Compound; Symmetry; System; Theory; Result; measured
monoclinic CuAuGa2Te4; Pc; -; HSE06; theoretical VBM–CBM gap 0.93 eV; -
tetragonal LiTiO2; I4_1/amd; -; r2SCAN; "theoretical density 4.18 g/cm³; formation energy with respect to competing phases -18 meV per atom; E_coh 5.86 eV/atom; density of states at the Fermi level 0.26 per eV per atom"; LiTiO2 (Fm-3m): density = 3.8 g/cm³ (powder, cubic, disordered Li and Ti)
cubic BeAl31As32; P-43m; -; r2SCAN; mean atomic volume 22.7 Å^3/atom; -
trigonal Hf3MoAl2(10-11) slab; P-3m1; -; r2SCAN; specific surface energy 2.40 J/m^2; -
tetragonal ZrGeO4 (zirconium germanate); I4_1/a; temperature: 300; r2SCAN; "κ_L along c at room temperature (r2SCAN-BTE) 9.53 W/(m·K); ratio of lattice thermal conductivity to coefficient of linear thermal expansion at room temperature (r2SCAN) 2.74 MW/m"; -
Be2PN3; Cmc21; -; DD-r2SCANH; DD-r²SCANH E_g(min. direct) − E_g(fundamental) 0.14 eV; -
hexagonal FePd3; P6_3/mmc; -; r2SCAN; B_0 185 GPa; FePd3 (atomically ordered cubic (Cu3Au type), Pm-3m): bulk modulus = 183 GPa (high-pressure powder neutron diffraction)
monoclinic Cs2CuVO5; P2_1/m; -; r2SCANh; net magnetization 0.00 μB per atom; -